{"compound": "CuMo3", "space_group": "R-3m, no. 166", "method": "EAM (force field)", "remark": "doubtful: it relaxed to a cell whose proportions differ from the given one's by over 8%", "elastic stiffness coefficient c44 [GPa]": 35.90, "VRH Poisson's ratio": 0.350, "longitudinal sound speed in the polycrystalline material [km s⁻¹]": 4.398, "polycrystalline shear wave velocity [km s⁻¹]": 2.112, "Debye temperature (elastic) [K]": 277.9}
{"compound": "FePtPd2", "space_group": "Fm-3m, no. 225", "system": "at 8 GPa", "method": "DFT (PBEsol)", "density of states within about 0.2 eV of the Fermi energy [states/eV per atom]": 0.830, "mean Fermi speed [10⁵ m/s]": 3.037, "spin polarisation near the Fermi level [%]": -18.06, "largest local magnetic moment (spin contribution) [μB]": 3.159}
{"compound": "Cd2HgZnSe4", "space_group": "Cm", "method": "DFT (PBEsol)", "D_calc [g/cm3]": 6.698, "nearest-neighbor distance averaged over all atoms [Å]": 2.537, "cell length a [Å]": 26.98, "unit cell dimension b [Å]": 3.992, "lattice constant c [Å]": 7.427, "angle β between the conventional lattice vectors a and c [°]": 90.26}
{"compound": "Mg2HgSeTe2", "space_group": "I-4m2, no. 119", "system": "+3.6% biaxial strain in the (001) plane", "method": "HSE06@PBE", "calculated minimum vertical band gap [eV]": 1.501}
{"compound": "CuCo2Ni", "space_group": "P-6m2, no. 187", "method": "DFT (PBEsol)", "formation enthalpy [eV/atom]": 0.08}
{"compound": "CoNiSi4", "space_group": "P4/nmm", "system": "+3.6% shear strain between [001] and [100]", "method": "PET-OMat-S (machine-learned potential)", "E_strain [meV/atom]": 3.287, "shear stress σs [GPa]": 2.284}
{"compound": "Cs2FBr", "space_group": "P4/mmm", "method": "DFT (PBEsol)", "calculated bandgap energy [eV]": 4.31}
{"compound": "InAl5Sb6", "space_group": "C222, no. 21", "system": "+3.6% uniaxial strain along [100], other dimensions held", "method": "PET-OMat-S (machine-learned potential)", "E_strain [meV/atom]": 8.556, "uniaxial stress (+ tensile, − compressive) [GPa]": 2.416}
{"compound": "TiGa3N4", "space_group": "Pm-3m, no. 221", "method": "SevenNet-0 (machine-learned potential)", "bulk modulus B0 [GPa]": 217}
{"compound": "ZrGeO4", "space_group": "I-4m2", "method": "DFT (PBE)", "remark": "doubtful", "harmonic mean of the directional hole effective masses [m₀]": 7.196}
{"compound": "ordered In0.5Ga0.25Al0.25As", "space_group": "R3m, no. 160", "method": "DFT (PBE)", "formation enthalpy [eV/atom]": -0.30}
{"compound": "Zn2SnSe2Te", "space_group": "P3m1, no. 156", "system": "at 1.5 GPa", "method": "DFT (PBE)", "V/N [Å³ per atom]": 26.4}
{"compound": "vanadium nitride (VN)", "space_group": "Fm-3m, no. 225", "experimental value": "shear modulus = 142 GPa (NaCl type), Young's modulus = 380 GPa (cubic, 298 K); VN (cubic, Fm-3m): C11 = 530 GPa (epitaxial single-crystal film on MgO(001), 1.2 um thick, SAW velocity directional variation), C12 = 121 GPa (epitaxial single-crystal film on MgO(001), 1.2 um thick, SAW velocity directional variation)", "method": "DFT (PBE)", "density of states within about 0.2 eV of the Fermi energy [states/eV per atom]": 0.867, "mean Fermi speed [10⁵ m/s]": 4.270, "Voigt–Reuss–Hill shear modulus [GPa]": 158.8, "VRH Young's modulus [GPa]": 407.8, "elastic stiffness coefficient c11 [GPa]": 610.5, "elastic stiffness coefficient c12 [GPa]": 166.4}
{"compound": "TaNbVN3", "space_group": "P-6m2, no. 187", "system": "P-6m2 order with 0% unlike pairs", "method": "RPBE", "calculated bandgap energy [eV]": 0.00}
{"compound": "PbZnSe2", "space_group": "R3m", "method": "HSE06@PBE", "calculated minimum vertical band gap [eV]": 1.893}
{"compound": "layered hexagonal aluminum nitride", "space_group": "P63/mmc, no. 194", "system": "started as P63/mmc", "experimental value": "AlN (P63mc): volume = 10.43 Å³/atom (diffraction)", "method": "SCAN", "V/N [Å³ per atom]": 9.6}
{"compound": "mercury sulfide (HgS)", "space_group": "P63mc, no. 186", "experimental value": "HgS (phase not stated): band gap = 2.0 eV (pigment vermilion)", "method": "DFT-LDA", "calculated bandgap energy [eV]": 0.00}
{"compound": "B20 MnSi", "space_group": "P213", "system": "+3% uniaxial strain along [110], other dimensions held", "experimental value": "unstrained MnSi (B20, P213): ordered moment = 0.4 μB (for Mn, approximate, low-temperature helical phase)", "method": "DFT (PBE)", "density of states within about 0.2 eV of the Fermi energy [states/eV per atom]": 0.627, "spin polarisation near the Fermi level [%]": -55.06, "largest local magnetic moment (spin contribution) [μB]": 1.082, "uniaxial stress (+ tensile, − compressive) [GPa]": 10.70}
{"compound": "ordered In0.875Al0.125As", "space_group": "Pmm2, no. 25", "system": "+1.5% biaxial strain in the (001) plane", "method": "DFT (r2SCAN)", "cell length a [Å]": 4.346, "unit cell dimension b [Å]": 8.695, "lattice constant c [Å]": 11.89, "D_calc [g/cm3]": 5.285, "nearest-neighbor distance averaged over all atoms [Å]": 2.606, "shortest As nearest-neighbour distance [Å]": 2.492}
{"compound": "EuInGa2", "space_group": "I41/amd, no. 141", "method": "PBE+U", "formation enthalpy [eV/atom]": -0.38}
{"compound": "Li3FeN2", "space_group": "Ibam", "system": "+3.6% shear strain between [001] and [100]", "method": "rSCAN", "density of states within about 0.4 eV of the Fermi energy [states/eV per atom]": 0.388, "spin polarisation near the Fermi level [%]": 44.94, "largest local magnetic moment (spin contribution) [μB]": 1.979}
{"compound": "InGaAlP3", "space_group": "P3m1, no. 156", "method": "GFN1-xTB (tight binding)", "Voigt–Reuss–Hill shear modulus [GPa]": 33.36, "VRH Young's modulus [GPa]": 86.45, "elastic stiffness coefficient c11 [GPa]": 119.9, "elastic stiffness coefficient c12 [GPa]": 48.14, "elastic stiffness coefficient c13 [GPa]": 41.36, "elastic stiffness coefficient c33 [GPa]": 134.0}
{"compound": "CeNiAs", "space_group": "P63/mmc, no. 194", "method": "DFT (PBEsol)", "remark": "doubtful", "density of states within about 0.2 eV of the Fermi energy [states/eV per atom]": 1.678}
{"compound": "ordered Hf0.25Zr0.75O2", "space_group": "P2, no. 3", "method": "DFT (r2SCAN)", "remark": "doubtful: it includes the strain energy of another functional's geometry", "formation enthalpy [eV/atom]": -3.79}